Crystal, Space group, System, Method, Remark, Result, measured
Ba2YInTe5, Cmc2_1, structure relaxed with r2SCAN+rVV10, CAM-B3LYP, -, calculated electronic band gap 3.77 eV, "band gap = 1.36 eV (powder, diffuse reflectance)"
HoPt2, Fd-3m, -, LAK, -, formation enthalpy -1.12 eV atom⁻¹, -
bismuthinite (Bi2S3), -, -, vdW-DF-cx, -, elastic stiffness constant C33 72.3 GPa; elastic stiffness constant C44 34.9 GPa; elastic stiffness constant C66 13.1 GPa, -
layered perovskite Sr2RuO4, I4/mmm, -, vdW-DF-cx, -, a-axis length 3.842 Å; c-axis lattice parameter 12.734 Å, "a = 3.87, c = 12.74 Å"
BiO(IO3), Pca2_1, -, rVV10, -, a-axis length 5.712 Å; unit-cell parameter b 11.162 Å; c-axis lattice parameter 5.792 Å, "a = 5.658, b = 11.039, c = 5.748 Å (296 K, diffraction, on the paper's own axes)"
MnB4, P2_1/c, -, MS2, in its own antiferromagnetic order, net magnetic moment μ 0.00 Bohr magnetons per atom, -
NbS2Cl2, C2/m, -, HSE06+D3, -, formation enthalpy -1.20 eV atom⁻¹, -
ZnAl2O4 spinel, Fd-3m, -, rVV10, -, formation enthalpy -2.80 eV atom⁻¹, "formation enthalpy = -493.6 kcal/mol (gahnite, 298 K)"
Be4B, P4/nmm, -, vdW-DF2, -, a-axis length 3.346 Å; c-axis lattice parameter 6.971 Å, "a = 3.38, c = 7.06 Å (295 K)"
rutile MgF2, -, -, revPBE+D3, the highest polar mode's, zone-centre transverse optical phonon frequency 436 1/cm, -
black orthorhombic CsPbI3, -, -, LAK, -, calculated electronic band gap 2.40 eV, -
beta-LiGaO2, -, -, optB86b-vdW, -, formation enthalpy -2.14 eV atom⁻¹, -
β-AgI, -, -, rVV10, -, elastic stiffness constant C33 41.0 GPa; elastic stiffness constant C44 3.3 GPa; elastic stiffness constant C66 3.9 GPa, "C33 = 35.4 GPa (β, single crystal, 298 K, constant electric field), C44 = 3.7 GPa (wurtzite, 298 K), C66 = 3.99 GPa (wurtzite, 298 K)"
skutterudite CoSb3, -, -, r²SCAN, -, atomic volume 23.2 Å³/atom, volume = 23.05 Å³/atom (diffraction)
L12 Cu3Au, -, -, r2SCAN+rVV10, -, longitudinal sound velocity 4.42 km/s; transverse speed of sound 2.10 km/s; TD 297 K, Debye temperature = 284 K
MgCu2-type LuAl2, -, -, B3LYP, -, a-axis length 7.787 Å, a = 7.742 Å (powder XRD)